First-principles data

GGA-PBE gives rhombohedral barium titanate (-2% biaxial strain parallel to (0001)) a computed band gap of 2.43 eV. As measured, BaTiO3 (P4mm) has a band gap of 3.3 eV (n-type).

GGA-PBEsol gives CoTi intermetallic (Pm-3m, #221) a density of states within about 0.2 eV of the Fermi level of 1.172 states/eV per atom, a mean Fermi velocity of 3.252 10⁵ m/s, a spin polarisation near the Fermi level of 5.23 % and a largest spin moment on one atom of 0.589 μB.

r²SCAN gives LaYAl2O6 (P-3m1) a computed band gap of 4.15 eV.

LDA+SOC predicts that Mn₃Sn intermetallic (P6₃/mmc, #194) (nonmagnetic calculation) has a density of states within about 0.2 eV of the Fermi level of 2.457 states/eV per atom.

GGA-PBEsol predicts that tetragonal zinc fluoride has a computed band gap of 3.38 eV. When it is measured, the band gap is 7.0 eV.

PET-OMAD-S (machine-learned potential) gives PTaO₄ (Cmmm, #65) (under uniaxial strain of +3% in the [010] direction, other dimensions fixed) an energy relative to the unstrained cell of 17.75 meV/atom and a uniaxial stress, positive in tension of 19.03 GPa.

GGA-PBE gives germanium disulfide (P4₂/mnm, #136) a volume of 20.8 Å³ per atom. Measurements on GeS2 (I-42d) find a volume of 22.88 Å³/atom (diffraction).

GGA-PBEsol predicts that Ca₃BPO₃ (P6₃/mmc, #194) has an elastic constant C33 of 101.8 GPa, an elastic constant C44 of 36.13 GPa, a Poisson's ratio (Hill average) of 0.228, a longitudinal speed of sound in a polycrystal of 6.983 km/s, a transverse speed of sound in a polycrystal of 4.144 km/s and an elastic Debye temperature of 541.1 K.